Formula & Symmetry & Case & Functional & Remark & Result & measured \\
\hline
CrHfF6 & I4/mmm & ferromagnetic & hybrid DFT (HSE06) & - & computed band gap 3.80 eV & - \\
Cu2Bi & P63/mmc & - & DFT (r2SCAN) & - & density 10.48 g/cm³; mean distance to the nearest neighbour 2.737 Å; lattice constant a 4.727 Å; lattice constant c 5.504 Å; mean distance from the Bi site to its 11 nearest neighbours 2.912 Å & - \\
TiTa2Nb6 & P-31m & - & DFT (PBEsol) & - & density of states within about 0.2 eV of the Fermi level 1.353 states/eV per atom & - \\
Ba2CoCuN2 & Pmmm & - & DFT (r2SCAN) & doubtful & formation energy -0.46 eV/atom & - \\
In6C3N2 & R-3m & - & hybrid DFT (HSE06) & - & formation energy 0.69 eV/atom & - \\
Cu2SiSeS2 & Cc & - & hybrid DFT (HSE06) & - & computed band gap 2.05 eV & - \\
Rh2AgGe & Pm-3m & - & optB88-vdW & doubtful: it includes the strain energy of another functional's geometry & formation energy -0.07 eV/atom & - \\
defect chalcopyrite CdAl2S4 & I-4 & - & DFT (PBEsol) & - & computed smallest direct gap 2.847 eV & band gap 3.94 eV (single crystal, 85 K, transmittance and reflectance) \\